Calculated properties

Calculations on the wolframite indium niobate (010) surface with the study of adsorption in HSE06 (starting from r2SCAN's structures) yield a H adsorption energy (HSE06) of 0.31 eV.

Calculations on the TlAg<sub>2</sub>GaTe<sub>4</sub> (112) surface [I-4] with r2SCAN+rVV10 (remark: may be polar) yield a γ<sub>surf</sub> of 0.43 J/m^2.

With r2SCAN+rVV10, we obtain for NiAl15Sb12As4 [R3m] a ρ<sub>calc</sub> of 4.25 g/cm3, a decomposition energy ΔE<sub>d</sub> (compound minus competing phases) of 94 meV atom⁻¹, a crystal binding energy relative to isolated atoms of 3.59 eV atom⁻¹ and a total density of states (TDOS) at E<sub>F</sub> of 0.15 per eV per atom.

With r²SCAN, we obtain for U<sub>2</sub>RhGa<sub>3</sub> [P6<sub>3</sub>/mmc] a maximum local magnetic moment of 1.84 Bohr magnetons, a μ<sub>0M</sub> of 0.00 T, an absolute spin polarisation at the Fermi level of 0.00 % and an energy gain of the FM state over the most stable alternative spin configuration of -15 meV per magnetic atom.

Calculations on Nb<sub>3</sub>Be<sub>2</sub>B<sub>2</sub> [Immm] with GGA-PBEsol yield a modulus of elasticity in shear of 188 GPa and a Young's modulus of 445 GPa.

Calculations on Zr<sub>3</sub>Zn<sub>3</sub>C [Fd-3m] with r²SCAN yield an E<sub>form</sub> of -0.56 eV atom⁻¹.

Calculations on the ScVB<sub>4</sub> (10-12) surface [P6/mmm] (slab: large) with the study of adsorption in BEEF-vdW (on RPBE's structures) yield a BEEF-vdW ensemble uncertainty in the O adsorption energy of 0.26 eV.

With r2SCAN+rVV10, we obtain for BiCdO<sub>2</sub>Br [I4mm] a magnetization M of 0.00 μB/atom.

With r²SCAN, we obtain for Tl2NpF6 [Cmcm] an area fraction of the dominant facet family in the Wulff shape of 45 %, a mean surface energy of the equilibrium morphology of 0.231 J/m^2, a formation energy of a 5-nanometer particle of -3.077 eV atom⁻¹ and a sphericity of the Wulff shape of 0.92.

With HSE06+D3, we obtain for CaBi<sub>2</sub>S<sub>4</sub> [R-3m] a calculated VBM–CBM gap of 1.71 eV.

Calculations on a neutral Cu vacancy in BaCu<sub>4</sub>S<sub>4</sub> [I4/m] with r²SCAN yield a change in net magnetic moment per vacancy of 0.00 Bohr magnetons.

With RPBE, we obtain for the InZr<sub>3</sub>N<sub>2</sub> (10-10) surface [P6<sub>3</sub>/mmc] a DFT (RPBE) adsorption energy for O* of -1.87 eV.

Calculations on ordered Mg<sub>0.75</sub>Cd<sub>0.25</sub>Te [P-43m] (spin-restricted) with r2SCAN+rVV10 yield a calculated min. direct gap of 2.41 eV. As measured, Mg0.75Cd0.25Te (alloy, F-43m) has a band gap of 2.8 eV (film).

With r2SCAN+U, we obtain for the (10-11) surface of BaMg2V2O8 [P-3] a valence band maximum below the vacuum level of 6.90 eV.

With r²SCAN, we obtain for Sc<sub>4</sub>RhCu<sub>3</sub> [Im-3m] a magnetization M of 0.00 μB/atom.

With r²SCAN, we obtain for the WRu<sub>2</sub>Zn (110) surface [Fm-3m] a γ<sub>surf</sub> of 2.75 J/m^2.

With HSE, we obtain for gurimite (barium orthovanadate) a calculated VBM–CBM gap of 5.49 eV. Experimentally, it has a band gap of 3.8 eV (powder, diffuse reflectance).

Calculations on Mn on the Ti site in PZT 60/40 (Pb<sub>5</sub>Zr<sub>3</sub>Ti<sub>2</sub>O<sub>15</sub>) [Cm] with r2SCAN, against HSE06's band edges yield an E<sub>C</sub> − E<sub>D</sub> of 3.57 eV, a defect acceptor level above the valence band edge of 2.09 eV, a depth of the deepest CTL from the closest band edge of 1.77 eV, a defect PL peak position of 0.93 eV and a classical barrier for nonradiative carrier capture of 0.19 eV.

With r2SCAN+rVV10, we obtain for the (511) surface of BiScS2 [C2/c] a γ<sub>surf</sub> of 0.58 J/m^2.

With DD-r2SCANH with spin-orbit coupling, we obtain for CdBeTe2 [I-42d] a minimum direct energy gap less the fundamental gap with the dielectric-dependent hybrid DD-r²SCANH of 0.02 eV.

Calculations on Hg<sub>4</sub>BeSe<sub>5</sub> [I-4] with r2SCANh yield a magnetization M of 0.00 μB/atom.

Calculations on scheelite strontium tungstate (element: Cu) with the filling of voids (a learned potential's choice of filling) yield a number of Cu atoms inserted per formula unit of 2.

Calculations on ferrous oxide (FeO) [C2/c] with r2SCAN+U+rVV10 yield a modulus of elasticity in shear of 63 GPa and a Young's modulus of 169 GPa. Experiment gives FeO (cubic, Fm-3m) a shear modulus of 46.8 GPa (single crystal, isotropic average, zero-pressure intercept of linear fit below 4.7 GPa, GHz ultrasonic interferometry).

Calculations on GaOF [P4<sub>1</sub>2<sub>1</sub>2] with r²SCAN yield a calculated VBM–CBM gap of 3.79 eV.